{"formula": "CaPdSn2", "sg": "No. 63", "xc": "DFT-r2SCAN", "calculated E_g [eV]": 0.0}
{"formula": "Bi3VO7", "sg": "No. 2", "xc": "DFT-HSE06", "calculated E_g [eV]": 3.8}
{"formula": "CuAlSnSe4", "sg": "No. 82", "xc": "DFT-HSE06", "calculated E_g [eV]": 1.6, "observed": "CuAlSnSe4 (tetragonal): band gap 1.9 eV"}
{"formula": "Sr2Pd3Si5", "sg": "Ibam", "xc": "DFT-HSE06", "calculated E_g [eV]": 0.0}
{"formula": "LiCu2AsS4", "sg": "No. 121", "xc": "DFT-HSE06", "calculated E_g [eV]": 1.7}
{"formula": "GdFeSb3", "sg": "No. 57", "xc": "DFT-r2SCAN", "calculated E_g [eV]": 0.0}
{"formula": "tetragonal PbVO3", "xc": "DFT-HSE06", "calculated E_g [eV]": 3.2}
{"formula": "CaV2O5", "sg": "No. 59", "xc": "DFT-r2SCAN", "calculated E_g [eV]": 1.1}
{"formula": "Ni3Sn-type LaAl3", "sg": "P63/mmc", "xc": "DFT-r2SCAN", "calculated E_g [eV]": 0.0}
{"formula": "Zn2SnSiP4", "sg": "No. 82", "xc": "DFT-r2SCAN", "calculated E_g [eV]": 1.5}
{"formula": "ZrSnO4", "sg": "No. 13", "xc": "DFT-HSE06", "calculated E_g [eV]": 5.2}
{"formula": "KO3", "sg": "I4/mcm", "xc": "DFT-HSE06", "calculated E_g [eV]": 3.4}
{"formula": "IrGa3", "sg": "No. 136", "xc": "DFT-r2SCAN", "calculated E_g [eV]": 0.2}
{"formula": "Cs2SiI6", "sg": "No. 225", "xc": "DFT-HSE06", "calculated E_g [eV]": 0.8}
{"formula": "SrCu2GeS4", "sg": "No. 121", "xc": "DFT-HSE06", "calculated E_g [eV]": 2.0, "observed": "SrCu2GeS4 (trigonal): band gap 2.8 eV"}
{"formula": "Ag3SbO4", "sg": "No. 20", "xc": "DFT-HSE06", "calculated E_g [eV]": 1.1}
{"formula": "La2NiCu3", "sg": "Pmm2", "xc": "DFT-r2SCAN", "calculated E_g [eV]": 0.0}
{"formula": "CrF3", "sg": "No. 167", "xc": "r²SCAN+rVV10", "calculated E_g [eV]": 3.0}
{"formula": "ZnIn2GeN4", "sg": "I-42m", "xc": "DFT-HSE06", "calculated E_g [eV]": 1.5}
{"formula": "NaIrS2", "sg": "No. 166", "xc": "DFT-HSE06", "calculated E_g [eV]": 2.2}
{"formula": "RbGeH", "sg": "No. 11", "xc": "DFT-HSE06", "calculated E_g [eV]": 1.0}
{"formula": "Cu6CrO8", "sg": "No. 225", "xc": "DFT-HSE06", "calculated E_g [eV]": 2.0}
{"formula": "BaAl2O(BO3)2", "sg": "R32", "xc": "DFT-HSE06", "calculated E_g [eV]": 6.4, "observed": "optical gap 6.19 eV"}
{"formula": "CaCrF5", "sg": "No. 15", "xc": "r²SCAN+U", "calculated E_g [eV]": 3.4}
{"formula": "orthorhombic BaSi2", "sg": "Pnma", "xc": "DFT-HSE06", "calculated E_g [eV]": 1.2, "observed": "band gap 1.3 eV"}
{"formula": "SrCaH4", "sg": "No. 62", "xc": "DFT-HSE06", "calculated E_g [eV]": 4.1}
{"formula": "ZnBeTe2", "sg": "No. 115", "xc": "G0W0 with spin-orbit coupling", "calculated E_g [eV]": 2.7}
{"formula": "zinc-blende ZnSe", "sg": "F-43m", "xc": "G0W0 with spin-orbit coupling", "calculated E_g [eV]": 2.7, "observed": "band gap 2.7 eV (zincblende, 298 K)"}
{"formula": "Tl2MnSnTe4", "sg": "No. 121", "xc": "DFT-HSE06", "calculated E_g [eV]": 0.9}
{"formula": "SiPN3", "sg": "P21", "case": "start: r²SCAN", "xc": "GW (G0W0 from r²SCAN)", "calculated E_g [eV]": 6.8}
{"formula": "Ca2SeBr2", "sg": "P-3m1", "xc": "DFT-r2SCAN", "calculated E_g [eV]": 3.7}
{"formula": "Y4MgS7", "sg": "Cm", "xc": "r²SCAN+rVV10", "calculated E_g [eV]": 1.3}